{"formula": "SnBrF", "sg": "Cmce", "xc": "r2SCAN+rVV10", "magnetic moment [μB per atom]": 0.0}
{"formula": "HBr", "sg": "Cmc21", "xc": "HSE06", "magnetic moment [μB per atom]": 0.0}
{"formula": "Y3InN", "sg": "Pm-3m", "xc": "phonons alone in r2SCAN, at 300 K", "mean free path of electrons at 300 K [nm]": 9.6}
{"formula": "BeCo", "sg": "Pm3̄m", "xc": "PBEsol", "largest atomic moment [μB]": 0.38, "magnetisation [T]": 0.25, "size of the spin polarisation at Fermi level [%]": 57, "lead of parallel spins over the best other order [meV per magnetic atom]": 8}
{"formula": "ordered Ga₀.₂₅Al₀.₇₅N", "sg": "Pm", "xc": "a calculation of effective masses (r2SCAN on HSE06's structure, without spin-orbit coupling)", "hole mass in the lightest direction [mₑ]": 1.09, "hole mass in the heaviest direction [mₑ]": 3.08, "holes' distance to the next band at their edge [eV]": 0.01, "electrons' least distance to the next band, among the states near their edge [eV]": 1.93, "holes' least distance to the next band, among the states near their edge [eV]": 0.00}
{"formula": "VSbO₅", "sg": "Cmcm", "xc": "r2SCAN, of the electrons alone, at long wavelengths", "refractive index": 1.882, "birefringence": 0.111}
{"formula": "NaCl-type neodymium nitride", "xc": "HSE06", "remark": "4f levels left out", "calculated band gap [eV]": 0.6}
{"formula": "NbP₃O₁₀", "sg": "P1̄", "xc": "r2SCAN", "volume [Å³ per atom]": 14}
{"formula": "K₃Si₃B₂O₁₀Cl", "sg": "C2", "xc": "r2SCAN", "density [g/cm³]": 2.58, "energy above competing phases [meV/atom]": 34, "cohesive energy [eV/atom]": 5.80}
{"formula": "NaSrZn2H2", "sg": "R3m", "xc": "r2SCAN", "magnetic moment [μB per atom]": 0.0}
{"formula": "ZrCuCsTe₃", "sg": "Cmcm", "xc": "r2SCAN+rVV10", "density [g/cm³]": 5.82, "cohesive energy [eV/atom]": 4.04, "states at Fermi level [per eV per atom]": 0.055}
{"formula": "PaLiF₆", "sg": "Fm3̄m", "xc": "r2SCAN", "electronic permittivity": 1.98, "lowest optical vibration at Γ [cm⁻¹]": -39, "highest vibration at Γ, with the longitudinal shift [cm⁻¹]": 627}
{"formula": "BeCuKSiSe₄", "sg": "Ama2", "xc": "r2SCAN+rVV10", "remark": "or more", "hole mass in the heaviest direction [mₑ]": 50}
{"formula": "cubic double perovskite InBiCs₂Br₆", "xc": "r2SCAN+rVV10", "calculated band gap [eV]": 0.5}
{"formula": "Li2MgCdSb2", "sg": "P-4m2", "xc": "HSE06", "magnetic moment [μB per atom]": 0.0}
{"formula": "Cr₂TbKO₈", "sg": "P2₁2₁2₁", "xc": "r2SCAN", "remark": "without LO-TO splitting", "highest zone-center phonon [cm⁻¹]": 1029}
{"formula": "rock-salt tantalum nitride", "xc": "r2SCAN", "volume [Å³ per atom]": 11, "experimental value": "TaN (P6/mmm): volume 11.28 Å³/atom (diffraction)"}
{"formula": "PtZnGe", "sg": "F-43m", "xc": "PBE", "magnetic moment [μB per atom]": 0.0}
{"formula": "Sn₄In₂ScTh", "sg": "P4/mmm", "case": "no spin", "xc": "r2SCAN+rVV10", "volume [Å³ per atom]": 25}
{"formula": "YAG (Y3Al5O12)", "sg": "Ia-3d", "xc": "r2SCAN", "density [g/cm³]": 4.55, "energy above competing phases [meV/atom]": -22, "cohesive energy [eV/atom]": 6.80, "experimental value": "density 4.54 g/cm³ (garnet, single crystal)"}
{"formula": "ThCu2Sn2", "sg": "P4/nmm", "xc": "r2SCAN", "density [g/cm³]": 9.54, "energy above competing phases [meV/atom]": 12, "cohesive energy [eV/atom]": 4.42, "states at Fermi level [per eV per atom]": 0.22}
{"formula": "Al₃BaSi", "sg": "I4mm", "xc": "r2SCAN, for the best-conducting or the mean polarisation", "remark": "above a zero of ε1 at 1.44 eV that is too damped to count", "energy of the lowest plasmon for the best-conducting or the mean polarisation [eV]": 12.42}
{"formula": "AcBa₂N₂I", "sg": "Pc", "case": "no spin", "xc": "r2SCAN+rVV10", "density [g/cm³]": 6.64, "cohesive energy [eV/atom]": 4.53}
{"formula": "SnInF₃", "sg": "P4mm", "xc": "r2SCANh", "calculated least direct gap [eV]": 4.34, "density [g/cm³]": 4.53}